compound & symmetry & case & measured & functional & result \\
\hline
Cu2S & Pn-3m & -1.5% biaxial strain in the (001) plane & unstrained Cu2S (rhombic, P21/c): density = 5.6 g/cm³ (288 to 298 K) & r²SCAN & theoretical density 4.484 g cm⁻³; average distance from each atom to its closest neighbor 2.124 Å; distance from sulfur to the closest atom in its first coordination shell 2.124 Å; longest S–neighbour distance in the first coordination sphere 2.124 Å; out-of-plane strain normal to (001) 2.744 % \\
wurtzite GaP & P63mc & - & GaP (P63mc): a = 3.839, c = 6.34 Å (nanostructure, powder X-ray diffraction); GaP (cubic, F-43m): density = 4.138 g/cm³ (300 K) & r²SCAN & theoretical density 4.133 g cm⁻³; average distance from each atom to its closest neighbor 2.357 Å; cell parameter a 3.841 Å; unit cell dimension c 6.335 Å; mean distance d$_{avg}$ of the 4 nearest atoms from the Ga site 2.360 Å \\
Sr$_2$TiBiO$_6$ & P4/mmm, No. 123 & - & - & GGA-PBEsol & theoretical density 6.316 g cm⁻³; average distance from each atom to its closest neighbor 2.164 Å; cell parameter a 5.800 Å; unit cell dimension c 4.127 Å; mean distance d$_{avg}$ of the 6 nearest atoms from the Bi site 2.136 Å \\
AgInOS & P3m1 & - & - & GGA-PBE & theoretical density 5.549 g cm⁻³; average distance from each atom to its closest neighbor 2.338 Å; cell parameter a 3.786 Å; unit cell dimension c 6.525 Å; mean distance d$_{avg}$ of the 4 nearest atoms from the S site 2.450 Å \\
Cs$_2$CuBiCl$_6$ & P4/mmm, No. 123 & - & - & GGA-PBEsol & theoretical density 4.306 g cm⁻³; average distance from each atom to its closest neighbor 2.731 Å; cell parameter a 5.341 Å; unit cell dimension c 10.15 Å; mean distance d$_{avg}$ of the 6 nearest atoms from the Cu site 2.572 Å \\
CoAg$_3$ & R$\bar{3}$m, No. 166 & - & - & GGA-PBE & theoretical density 9.799 g cm⁻³; average distance from each atom to its closest neighbor 2.765 Å; cell parameter a 2.827 Å; unit cell dimension c 28.09 Å; mean distance d$_{avg}$ of the 12 nearest atoms from the Ag site 2.860 Å \\
ordered Ti$_{0.25}$Zr$_{0.75}$O$_2$ & Amm2, No. 38 & - & - & GGA-PBE & theoretical density 5.527 g cm⁻³; average distance from each atom to its closest neighbor 2.007 Å; cell parameter a 3.582 Å; lattice parameter b 7.113 Å; unit cell dimension c 10.60 Å; mean distance d$_{avg}$ of the 4 nearest atoms from the Ti site 1.958 Å \\
boron nitride (BN) & Fm$\bar{3}$m, No. 225 & - & BN (phase not stated): density = 2.27 g/cm³ (theoretical density) & GGA-PBEsol & theoretical density 3.898 g cm⁻³; average distance from each atom to its closest neighbor 1.742 Å; cell parameter a 3.484 Å; mean distance d$_{avg}$ of the 6 nearest atoms from the B site 1.742 Å \\
LuAgF$_4$ & R$\bar{3}$m, No. 166 & - & - & GGA-PBE & theoretical density 6.631 g cm⁻³ \\
strontium titanate (SrTiO$_3$) & P4mm, No. 99 & - & SrTiO3 (Pm-3m): density = 5.13 g/cm³ (specific gravity) & GGA-PBE & theoretical density 4.946 g cm⁻³; average distance from each atom to its closest neighbor 2.077 Å; cell parameter a 3.932 Å; unit cell dimension c 3.984 Å; mean distance d$_{avg}$ of the 12 nearest atoms from the Sr site 2.794 Å \\
Mg$_4$NSbI$_2$ & I$\bar{4}$m2, No. 119 & - & - & GGA-PBEsol & theoretical density 4.331 g cm⁻³; average distance from each atom to its closest neighbor 2.509 Å; cell parameter a 5.555 Å; unit cell dimension c 12.09 Å; mean distance d$_{avg}$ of the 4 nearest atoms from the I site 2.876 Å \\
cesium monoantimonide (CsSb) & F$\bar{4}$3m, No. 216 & - & CsSb (P212121): density = 4.58 g/cm³ (X-ray) & r²SCAN & theoretical density 2.521 g cm⁻³; average distance from each atom to its closest neighbor 3.791 Å; cell parameter a 8.755 Å; shortest Cs–X distance (X any atom) 3.791 Å \\
Co3Ni4Ag & P2/m & - & - & GGA-PBE & theoretical density 9.150 g cm⁻³; average distance from each atom to its closest neighbor 2.476 Å; cell parameter a 4.386 Å; lattice parameter b 5.137 Å; unit cell dimension c 4.422 Å; angle between the a and c axes of the conventional cell 108.9 deg \\
Ti$_2$RuCu & P2$_1$/m, No. 11 & - & - & LDA & theoretical density 7.794 g cm⁻³; average distance from each atom to its closest neighbor 2.467 Å; cell parameter a 6.109 Å; lattice parameter b 3.044 Å; unit cell dimension c 6.677 Å; angle between the a and c axes of the conventional cell 116.7 deg \\
Sn2Ge2S3Se3 & C2/m & - & - & rev-vdW-DF2 & theoretical density 5.140 g cm⁻³; average distance from each atom to its closest neighbor 2.612 Å; cell parameter a 18.39 Å; lattice parameter b 3.859 Å; unit cell dimension c 6.553 Å; angle between the a and c axes of the conventional cell 95.98 deg \\
LaAuIn & P$\bar{6}$2m, No. 189 & - & a = 7.727, c = 4.315 Å (diffraction) & GGA-PBE & theoretical density 9.652 g cm⁻³; average distance from each atom to its closest neighbor 3.036 Å; cell parameter a 7.897 Å; unit cell dimension c 4.307 Å; mean distance d$_{avg}$ of the 11 nearest atoms from the La site 3.386 Å \\
ordered ZrS$_{0.25}$Se$_{1.25}$Te$_{0.5}$ & Pm, No. 6 & - & - & PBE+D3(BJ) & theoretical density 5.753 g cm⁻³; average distance from each atom to its closest neighbor 2.688 Å; cell parameter a 6.398 Å; lattice parameter b 3.701 Å; unit cell dimension c 12.76 Å; angle between the a and c axes of the conventional cell 90.08 deg \\
ordered Si$_{0.5}$Ge$_{0.5}$ & P3m1, No. 156 & - & - & GGA-PBEsol & theoretical density 3.933 g cm⁻³; average distance from each atom to its closest neighbor 2.389 Å; cell parameter a 3.911 Å; unit cell dimension c 12.84 Å; mean distance d$_{avg}$ of the 4 nearest atoms from the Si site 2.387 Å \\
HfTiNbN3 & Cmmm & - & - & GGA-PBEsol & theoretical density 9.567 g cm⁻³; average distance from each atom to its closest neighbor 2.170 Å; cell parameter a 4.374 Å; lattice parameter b 13.12 Å; unit cell dimension c 4.371 Å \\
SnHf$_3$O$_8$ & C2/m, No. 12 & - & - & GGA-PBE & theoretical density 8.528 g cm⁻³; average distance from each atom to its closest neighbor 2.092 Å; cell parameter a 9.710 Å; lattice parameter b 6.460 Å; unit cell dimension c 4.856 Å; angle between the a and c axes of the conventional cell 90.35 deg \\
RuIr$_2$Ni & P3m1, No. 156 & - & - & GGA-PBEsol & theoretical density 17.19 g cm⁻³; average distance from each atom to its closest neighbor 2.565 Å; cell parameter a 2.689 Å; unit cell dimension c 8.394 Å; mean distance d$_{avg}$ of the 12 nearest atoms from the Ir site 2.673 Å \\
ScNbZr$_2$Cl$_6$ & Amm2, No. 38 & under an applied pressure of 1.5 GPa & - & rVV10 & theoretical density 4.088 g cm⁻³; average distance from each atom to its closest neighbor 2.590 Å; mean first-shell distance ⟨R⟩ for the Cl site 2.968 Å \\
ordered Hg$_{0.5}$Zn$_{0.5}$SnO$_2$ & P4/nmm, No. 129 & - & - & rVV10 & theoretical density 7.126 g cm⁻³; average distance from each atom to its closest neighbor 2.169 Å; cell parameter a 3.924 Å; unit cell dimension c 17.17 Å; mean distance d$_{avg}$ of the 4 nearest atoms from the Hg site 2.366 Å \\
CaAl$_2$ZrO$_6$ & R32, No. 155 & - & - & GGA-PBE & theoretical density 4.603 g cm⁻³; average distance from each atom to its closest neighbor 1.953 Å; cell parameter a 5.258 Å; unit cell dimension c 12.71 Å; mean distance d$_{avg}$ of the 12 nearest atoms from the Ca site 2.649 Å \\
SnWO5 & I4mm & - & - & GGA-PBE & theoretical density 4.790 g cm⁻³; average distance from each atom to its closest neighbor 1.865 Å; cell parameter a 5.327 Å; unit cell dimension c 9.348 Å; mean distance d$_{avg}$ of the 5 nearest atoms from the Sn site 2.001 Å \\
GeSn$_2$N$_4$ & Pm, No. 6 & - & - & GGA-PBEsol & theoretical density 5.848 g cm⁻³; average distance from each atom to its closest neighbor 1.940 Å; cell parameter a 8.458 Å; lattice parameter b 3.306 Å; unit cell dimension c 8.485 Å; angle between the a and c axes of the conventional cell 118.8 deg \\
CSiO$_4$ & Imm2, No. 44 & under an applied pressure of 7.5 GPa & - & r²SCAN & theoretical density 2.514 g cm⁻³; average distance from each atom to its closest neighbor 1.415 Å; mean distance d$_{avg}$ of the 4 nearest atoms from the C site 1.362 Å \\
CaTiO$_2$Te & P3m1, No. 156 & - & - & GGA-PBE & theoretical density 4.905 g cm⁻³; average distance from each atom to its closest neighbor 2.219 Å; cell parameter a 3.660 Å; unit cell dimension c 7.222 Å; mean distance d$_{avg}$ of the 9 nearest atoms from the Te site 3.119 Å \\
scheelite-type silver pertechnetate & - & - & a = 5.319, c = 11.875 Å (scheelite, X-ray diffraction) & GGA-PBEsol & theoretical density 5.721 g cm⁻³; average distance from each atom to its closest neighbor 1.844 Å; cell parameter a 5.258 Å; unit cell dimension c 11.33 Å; mean distance d$_{avg}$ of the 8 nearest atoms from the Ag site 2.496 Å \\
tetragonal SrZrO3 & I4/mcm & - & density = 5.3 g/cm³ (tetragonal perovskite, 1173 K, theoretical density), a = 5.85, c = 8.295 Å (tetragonal, high-temperature form, above 900 C) & GGA-PBE & theoretical density 5.316 g cm⁻³; average distance from each atom to its closest neighbor 2.208 Å; cell parameter a 5.810 Å; unit cell dimension c 8.397 Å; mean distance d$_{avg}$ of the 6 nearest atoms from the Zr site 2.105 Å \\
CdSnF$_6$ & R$\bar{3}$, No. 148 & - & a = 5.37, c = 14.47 Å (diffraction) & GGA-PBE & theoretical density 4.296 g cm⁻³; average distance from each atom to its closest neighbor 2.037 Å; cell parameter a 5.579 Å; unit cell dimension c 14.85 Å; mean distance d$_{avg}$ of the 6 nearest atoms from the Cd site 2.261 Å \\
R8 silicon & R$\bar{3}$, No. 148 & - & Si (cubic, Fd-3m): density = 2.33 g/cm³ (298 K) & GGA-PBE & theoretical density 2.561 g cm⁻³; average distance from each atom to its closest neighbor 2.366 Å; cell parameter a 9.442 Å; unit cell dimension c 5.660 Å; mean distance d$_{avg}$ of the 4 nearest atoms from the Si site 2.383 Å \\